Simulation summary

At the DFT-PBEsol level, intermetallic CoPtPdNi [Pmmm, no. 47] shows an average DOS within approximately ±0.2 eV of the Fermi level of 1.387 states/eV per atom, an average band velocity magnitude at EF of 2.745 10⁵ m/s, a spin polarisation in the vicinity of the Fermi level of -68.23 % and a maximum spin magnetic moment on a single atom of 1.885 μ_B.
At the DFT (r2SCAN) level, fluorite-type LaH2 (+1.5% [001] uniaxial strain) shows an average DOS within approximately ±0.2 eV of the Fermi level of 0.303 states/eV per atom, an average band velocity magnitude at EF of 5.355 10⁵ m/s, a strain energy Es of 0.633 meV per atom and a uniaxial normal stress (compression negative) of 0.961 GPa.
At the DFT-PBE level, BaNbMnSb2 [I-4m2] (on the lattice of BaNbMnAs2) shows an average DOS within approximately ±0.2 eV of the Fermi level of 0.520 states/eV per atom, a spin polarisation in the vicinity of the Fermi level of -22.33 % and a maximum spin magnetic moment on a single atom of 3.099 μ_B.
At the DFT-PBE level, body-centered cubic Nb shows an average DOS within approximately ±0.2 eV of the Fermi level of 1.548 states/eV per atom and an average band velocity magnitude at EF of 5.514 10⁵ m/s.
At the DFT-PBE level, intermetallic Ni3Cu [I4/mmm, no. 139] (-1.5% [110] uniaxial strain) shows an average DOS within approximately ±0.2 eV of the Fermi level of 1.263 states/eV per atom, an average band velocity magnitude at EF of 2.125 10⁵ m/s, a spin polarisation in the vicinity of the Fermi level of -68.28 %, a maximum spin magnetic moment on a single atom of 0.550 μ_B, a strain energy Es of 1.843 meV per atom and a uniaxial normal stress (compression negative) of -3.550 GPa.
At the PW91 level, NiAl2B6 [C2/m] shows an average DOS within approximately ±0.2 eV of the Fermi level of 0.220 states/eV per atom.
At the DFT-PBE level, Mo2GaC [P63/mmc] (on the lattice of Nb2GaC) shows an average DOS within approximately ±0.2 eV of the Fermi level of 0.672 states/eV per atom.
According to optB88-vdW, AlB2-type NbB2 (+1.2% biaxial strain parallel to (0001)) has an average DOS within approximately ±0.2 eV of the Fermi level of 0.354 states/eV per atom, an average band velocity magnitude at EF of 7.900 10⁵ m/s, a strain energy Es of 4.267 meV per atom and a mean biaxial stress (tension positive) of 6.042 GPa.
Measurements on Au (Fm-3m) find a shear modulus of 27.6 GPa (polycrystal, wire, torsional vibration), a Young's modulus of 78 GPa (293 K), a C11 of 191 GPa (cubic, single crystal, 298 K, adiabatic) and a C12 of 157 GPa (fcc). At the DFT-PBEsol level, face-centered cubic Au shows an average DOS within approximately ±0.2 eV of the Fermi level of 0.285 states/eV per atom, an average band velocity magnitude at EF of 13.37 10⁵ m/s, a Hill-averaged shear modulus GH of 25.91 GPa, a Young's modulus (Voigt–Reuss–Hill average) of 74.05 GPa, a stiffness matrix element C11 of 192.7 GPa and a stiffness matrix element C12 of 163.7 GPa.
At the DFT (r2SCAN) level, δ-TiN (+1% [001] uniaxial strain, lateral dimensions fixed) shows an average DOS within approximately ±0.2 eV of the Fermi level of 0.417 states/eV per atom, an average band velocity magnitude at EF of 7.162 10⁵ m/s, a strain energy Es of 1.456 meV per atom and a uniaxial normal stress (compression negative) of 5.506 GPa.
At the DFT-PBE level, Nb3CrCN2 [I4mm, no. 107] (external pressure of 6 GPa) shows an average DOS within approximately ±0.2 eV of the Fermi level of 0.590 states/eV per atom, a spin polarisation in the vicinity of the Fermi level of 23.68 % and a maximum spin magnetic moment on a single atom of 2.076 μ_B.
At the DFT (LDA) level, intermetallic SmLaCrGa6 [F-43m, no. 216] shows an average DOS within approximately ±0.2 eV of the Fermi level of 1.527 states/eV per atom, a spin polarisation in the vicinity of the Fermi level of 74.34 % and a maximum spin magnetic moment on a single atom of 5.852 μ_B.
According to r2SCAN+rVV10, the bismuth ruthenium iron oxide Bi2RuFeO6 [C2/m, no. 12] (external pressure of 1.5 GPa) has an average DOS within approximately ±0.2 eV of the Fermi level of 0.305 states/eV per atom, a spin polarisation in the vicinity of the Fermi level of -85.41 % and a maximum spin magnetic moment on a single atom of 4.001 μ_B.
According to vdW-DF-cx, NbRh3 [Pm-3m] has an average DOS within approximately ±0.2 eV of the Fermi level of 0.571 states/eV per atom, an average band velocity magnitude at EF of 5.276 10⁵ m/s, a Hill-averaged shear modulus GH of 163.6 GPa, a Young's modulus (Voigt–Reuss–Hill average) of 411.2 GPa, a stiffness matrix element C11 of 439.5 GPa and a stiffness matrix element C12 of 202.6 GPa.
According to WC, the iron nickel boride FeNiB2 [I-4m2, no. 119] has an average DOS within approximately ±0.2 eV of the Fermi level of 0.614 states/eV per atom, a spin polarisation in the vicinity of the Fermi level of -42.06 % and a maximum spin magnetic moment on a single atom of 1.093 μ_B.
In the lab, unstrained CeTe (Fm-3m) shows an ordered moment of 0.3 μB (for Ce). At the DFT-PBE level, rock-salt CeTe (+1.5% biaxial strain parallel to (001)) shows an average DOS within approximately ±0.2 eV of the Fermi level of 4.080 states/eV per atom, an average band velocity magnitude at EF of 0.916 10⁵ m/s, a spin polarisation in the vicinity of the Fermi level of 78.63 % and a maximum spin magnetic moment on a single atom of 0.838 μ_B.
At the DFT-PBE level, Pt4Ge3Si3 [P-6m2, no. 187] (+3% [11-20] uniaxial strain) shows an average DOS within approximately ±0.2 eV of the Fermi level of 0.350 states/eV per atom, a strain energy Es of 3.464 meV per atom and a uniaxial normal stress (compression negative) of 2.497 GPa.
According to WC, VMoN2 [P-3m1] (-3% biaxial strain in the (0001) plane) has an average DOS within approximately ±0.2 eV of the Fermi level of 0.434 states/eV per atom, an average band velocity magnitude at EF of 5.428 10⁵ m/s, a strain energy Es of 41.14 meV per atom and a mean biaxial stress (tension positive) of -25.06 GPa.
At the DFT (LDA) level, double perovskite Ba2CdOsO6 (external pressure of 3 GPa) shows an average DOS within approximately ±0.2 eV of the Fermi level of 0.595 states/eV per atom, a spin polarisation in the vicinity of the Fermi level of 59.50 % and a maximum spin magnetic moment on a single atom of 1.011 μ_B.
At the DFT (LDA) level, intermetallic TiRh [Pm-3m, no. 221] (at the lattice parameters of TiCo) shows an average DOS within approximately ±0.2 eV of the Fermi level of 1.201 states/eV per atom and an average band velocity magnitude at EF of 3.885 10⁵ m/s.
At the rSCAN level, the lithium mercury silicide LiHg2Si2 [P4/mbm, no. 127] (at the lattice parameters of LiRh2Si2) (remark: doubtful) shows an average DOS within approximately ±0.2 eV of the Fermi level of 0.239 states/eV per atom.
At the DFT (r2SCAN) level, face-centered cubic Cu (+0.8% biaxial strain parallel to (001)) shows an average DOS within approximately ±0.2 eV of the Fermi level of 0.292 states/eV per atom and an average band velocity magnitude at EF of 11.38 10⁵ m/s.
According to vdW-DF-cx, the barium gallium hydride BaGa2H2 [P-3m1, no. 164] has an average DOS within approximately ±0.2 eV of the Fermi level of 0.047 states/eV per atom.
At the WC level, AlB2-type YSi2 shows an average DOS within approximately ±0.2 eV of the Fermi level of 0.601 states/eV per atom and an average band velocity magnitude at EF of 6.778 10⁵ m/s.
At the DFT (LDA) level, Ge2In2STe4 [Cm, no. 8] (external pressure of 8 GPa) shows an average DOS within approximately ±0.2 eV of the Fermi level of 0.318 states/eV per atom.
At the r2SCAN+rVV10 level, melonite (NiTe2) (+2% biaxial strain parallel to (0001)) shows an average DOS within approximately ±0.2 eV of the Fermi level of 0.494 states/eV per atom, an average band velocity magnitude at EF of 5.775 10⁵ m/s, a strain energy Es of 7.907 meV per atom and a mean biaxial stress (tension positive) of 2.801 GPa.
According to rev-vdW-DF2, Sn4P3 [R-3m] has an average DOS within approximately ±0.2 eV of the Fermi level of 0.311 states/eV per atom.
According to DFT (r2SCAN), a nanosheet of Ca2CuO2Br2 (biaxial strain ε∥ = +1.6%) has an average DOS within approximately ±0.2 eV of the Fermi level of 0.128 states/eV per atom, a strain energy Es of 5.969 meV per atom and a mean in-plane 2D stress (positive = tensile) of 2.725 N/m.
According to DFT-PBEsol, the tin zirconium tungsten selenide SnZrWSe6 [P3m1, no. 156] has an average DOS within approximately ±0.2 eV of the Fermi level of 0.237 states/eV per atom.
According to DFT-PBE, CoNiGeSi [Pmm2, no. 25] (remark: doubtful: it relaxed to a cell whose proportions differ from the given one's by over 8%) has an average DOS within approximately ±0.2 eV of the Fermi level of 0.570 states/eV per atom and an average band velocity magnitude at EF of 2.954 10⁵ m/s.
Measurements on LaMnO3 (orthorhombic, Pnma) find an ordered moment of 3.7 μB (for Mn, 4.2 K). At the DFT-PBE level, cubic perovskite LaMnO3 shows an average DOS within approximately ±0.2 eV of the Fermi level of 0.232 states/eV per atom, a spin polarisation in the vicinity of the Fermi level of -22.83 % and a maximum spin magnetic moment on a single atom of 2.971 μ_B.
At the rVV10 level, ZrWS4 [P2/m] shows an average DOS within approximately ±0.2 eV of the Fermi level of 0.586 states/eV per atom.